titanium dioxide(B) [C2/m], biaxially strained by +0.8% in the (001) plane by GFN1-xTB (tight binding) -> volume per atom 10.7 Å3/atom [lab value: unstrained TiO2 (P42/mnm): volume = 10.38 Å³/atom (diffraction)]